Calculated properties

Task: estimate the DFT-PBEsol result for TiZnCu2S4 (I-42m).
Answer: conduction-band effective mass 1.07 m₀

Task: estimate the DFT-PBE result for Mo2TiZrSi4 (Pmm2).
Answer: cell volume per atom 16 Å^3/atom

Q: What does PET-MAD-S 1.6 (machine-learned potential) give for rocksalt scandium bismuthide (+1% strain along the [111] axis, no transverse cell relaxation)?
A: The lowest optical phonon frequency at Γ (imaginary shown as negative) is 176.2 cm^-1.

Q: What does PW91 give for CdHgTe2 (P-4m2)?
A: The lowest optical phonon frequency at Γ (imaginary shown as negative) is 19.83 cm^-1.

Q: What does DFT-PBE give for SnGeSi2O8 (Amm2)?
A: The calculated density is 5.393 g/cm³, the mean distance to the closest neighbouring atom is 1.835 Å, the lattice parameter a is 6.320 Å, the unit-cell parameter b is 5.777 Å and the lattice constant c is 12.67 Å.

Q: What does EAM (force field) give for MoW (R3) ((10-10) plane strained biaxially by -1.2%)?
A: The cell volume per atom is 16 Å^3/atom.

Task: estimate the PBE+U result for Tl10Os3Eu2 (P4/mbm).
Answer: cell volume per atom 25 Å^3/atom

Task: estimate the PET-MAD-S 1.6 (machine-learned potential) result for rocksalt cesium bromide (Fm-3m).
Answer: formation energy per atom -2.1 eV/atom
When CsBr (Pm-3m) is measured, the formation enthalpy is -405.8 kJ/mol (298 K).

Q: What does DFT-PBEsol give for SnPdCu (I4/mmm)?
A: The cell volume per atom is 16 Å^3/atom.

Task: estimate the DFT-PBEsol result for MgCoPb2O4 (P4/mmm).
Answer: net magnetic moment μ 0.1 μB per atom

Q: What does hybrid DFT (HSE06) give for Cs2PdI6 (Fm-3m)?
A: The calculated direct band gap is 0.527 eV.

Task: estimate the SevenNet-l3i5 (machine-learned potential) result for HfGe2SiO8 (Pmmm).
Answer: G_Hill 122.2 GPa and VRH-averaged elastic modulus E 309.5 GPa

Q: What does DFT-PBEsol give for D022 TiAl3 (I4/mmm) (at 1.5 GPa)?
A: The ΔV/V is -1.300 %.

Q: What does DFT-PBEsol give for SnSi4C5 (I-4) (remark: doubtful)?
A: The conduction-band effective mass is 0.31 m₀.

Q: What does MACE-MPA-0 (machine-learned potential) give for GaInAs2 (Pmm2)?
A: The total energy with respect to the Pmn21-ordered phase is 3.414 meV/atom.

Q: What does PET-OMat-S (machine-learned potential) give for tungsten diphosphide (WP2) (C2/m) (uniaxially strained by -1.5% along [100])?
A: The cell volume per atom is 15 Å^3/atom.
Experiment gives unstrained WP2 (C2/m) a volume of 14.60 Å³/atom (diffraction).

Task: estimate the PBE+D3 result for GaIn4P3As2 (R3m).
Answer: formation energy per atom -0.3 eV/atom

Q: What does DFT-PBEsol give for indium(III) phosphate (InPO4) (P3121)?
A: The conduction-band effective mass is 0.48 m₀.

Task: estimate the DFT-PBEsol result for VHfCSi (R3m) (under 10 GPa).
Answer: Fermi velocity averaged over the Fermi surface 2.904 10⁵ m/s, spin polarisation in the vicinity of the Fermi level 1.23 % and largest local magnetic moment (spin contribution) 0.281 Bohr magnetons

Q: What does PBE+U give for CrAlNaO4 (P213)?
A: The net magnetic moment μ is 0.3 μB per atom.

Task: estimate the GFN1-xTB (tight binding) result for rocksalt germanium carbide (Fm-3m) ((001) plane strained biaxially by -3%).
Answer: lowest optical phonon frequency at Γ (imaginary shown as negative) -401.9 cm^-1

Q: What does Stillinger-Weber (force field) give for Hg2CdTe3 (C222)?
A: The lowest optical phonon frequency at Γ (imaginary shown as negative) is 47.50 cm^-1.

Q: What does DFT-PBEsol give for GaInSc4N6 (C2/m)?
A: The conduction-band effective mass is 0.40 m₀.

Q: What does DFT-PBE give for NbHfSi2O8 (P2)?
A: The cell volume per atom is 11 Å^3/atom.